Simulation summary

CaC2-type BaO₂, -2% (110) biaxial strain by PBE => V/N 16.5 Å^3/atom; vs measured: unstrained BaO2 (I4/mmm): volume 16.52 Å³/atom (diffraction)
Sn₃PO₄F₃ (space group No. 146), +0.5% (0001) biaxial strain by PBE => V/N 19.0 Å^3/atom; vs measured: unstrained Sn3PO4F3 (R3): volume 17.34 Å³/atom (diffraction)
gallium aluminum antimonide (GaAlSb₂) (space group No. 12) by r2SCAN => V/N 23.2 Å^3/atom
AuMnC2O6 (space group R-3) by PW91 => V/N 11.3 Å^3/atom
monoclinic RbTaO3 (space group C2/m) by PET-OMAD-S (machine-learned potential) => V/N 16.5 Å^3/atom; vs measured: volume 16.53 Å³/atom (diffraction)
AgHgSbS3 (space group Cc) by r2SCAN => V/N 24.1 Å^3/atom
gallium vanadium oxide (GaVO₄) (space group No. 113) by PBEsol => V/N 10.1 Å^3/atom
CoZnO2 (space group Cm) by rigid-ion Morse (force field) => V/N 11.8 Å^3/atom
Na-Zn-Sn compound Na₆ZnSn₂ (space group No. 12), -1.6% (010) biaxial strain by r2SCAN => V/N 27.1 Å^3/atom; vs measured: unstrained Na6ZnSn2 (C2/m): volume 28.26 Å³/atom (293 K, diffraction)
Pt₃PdGe₂Si₂ (space group No. 6) by MACE-MPA-0 (machine-learned potential) => V/N 15.9 Å^3/atom
Ni-Al compound NiAl₉ (space group No. 187) by PBEsol => V/N 15.5 Å^3/atom
CoSe (space group Cmcm), -2% biaxial strain in the (001) plane by PBE => V/N 14.4 Å^3/atom; vs measured: unstrained CoSe (P63/mmc): volume 15.12 Å³/atom (diffraction)
HfGe2SiO8 (space group Cmm2) by PET-OMat-S (machine-learned potential) => V/N 10.1 Å^3/atom
In₃TeSeS (space group No. 8), P = 4.5 GPa by SevenNet-0+D3(BJ) (machine-learned potential) => V/N 27.0 Å^3/atom
Pt-Cu-Co compound PtCu₂Co₂ (space group No. 160) by PET-OMat-S (machine-learned potential) => V/N 12.5 Å^3/atom
Rh-Au-Pb compound RhAuPb₄ (space group No. 97) by PBEsol => V/N 23.3 Å^3/atom
titanium niobium nitride (Ti₃NbN₄) (space group No. 123), -1.2% [110] uniaxial strain by PBE => V/N 9.9 Å^3/atom
CuC₂N₂S₂ (space group No. 2), +1% (010) biaxial strain by vdW-DF-cx => V/N 16.9 Å^3/atom; vs measured: unstrained CuC2N2S2 (P-1): volume 17.25 Å³/atom (300 K, diffraction)
BiNiO3 (space group R3c), +4.5% biaxial strain in the (11-20) plane by PBE => V/N 12.3 Å^3/atom
Sn₂GeC (space group No. 115) by PBE => V/N 22.5 Å^3/atom
Heusler LiAg2Sn (space group Fm-3m) by PBE => V/N 18.7 Å^3/atom; vs measured: volume 17.90 Å³/atom (293 K, diffraction)
fcc Ti by PBEsol => V/N 16.6 Å^3/atom; vs measured: Ti (P63/mmc): volume 17.64 Å³/atom (diffraction)
scandium indium gallium nitride (ScIn₂GaN₄) (space group No. 8), P = 7.5 GPa by PBEsol => V/N 13.5 Å^3/atom
Ag₂V₃S₆Te (space group No. 189) by PET-MAD-S 1.6 (machine-learned potential) => V/N 17.9 Å^3/atom; vs measured: volume 17.74 Å³/atom (293 K, diffraction)
W (space group Im-3m) by LDA => V/N 15.5 Å^3/atom; vs measured: volume 15.85 Å³/atom (298 K, diffraction)
Tl2Ge2Br3I3 (space group Cm) by PBEsol => V/N 37.3 Å^3/atom
G-phase Hf₆Co₁₆Ge₇ by PBE => V/N 13.2 Å^3/atom
In3GaP2As2 (space group P-4m2) by PBEsol => V/N 25.3 Å^3/atom
lanthanum silver titanium oxide (LaAgTi₂O₆) (space group No. 123) by PBE => V/N 12.0 Å^3/atom
SnGeSeTe (space group R3m), +2% uniaxial strain along [0001] by PBE => V/N 28.7 Å^3/atom
PbCaFeTaO₆ (space group No. 216), P = 12 GPa by PBE (remark: doubtful) => V/N 11.3 Å^3/atom
barium strontium titanium oxide (Ba₂SrTi₃O₉) (space group No. 25), +2% [010] uniaxial strain by r2SCAN => V/N 12.7 Å^3/atom